{"formula": "rhombohedral intermetallic AuSn", "sg": "#166", "xc": "GGA-PBEsol", "density of states within about 0.2 eV of the Fermi level [states/eV per atom]": 0.413, "mean Fermi velocity [10⁵ m/s]": 13.53, "shear modulus (Hill average) [GPa]": 15.72, "Young's modulus (Hill average) [GPa]": 43.91, "energy relative to the P63/mmc structure [meV/atom]": 57.30, "Poisson's ratio (Hill average)": 0.397, "measured": "AuSn (hexagonal, P63/mmc): Poisson's ratio 0.3 (resonance); AuSn (δ, P63/mmc): Young's modulus 71 GPa (polycrystal, resonance)"}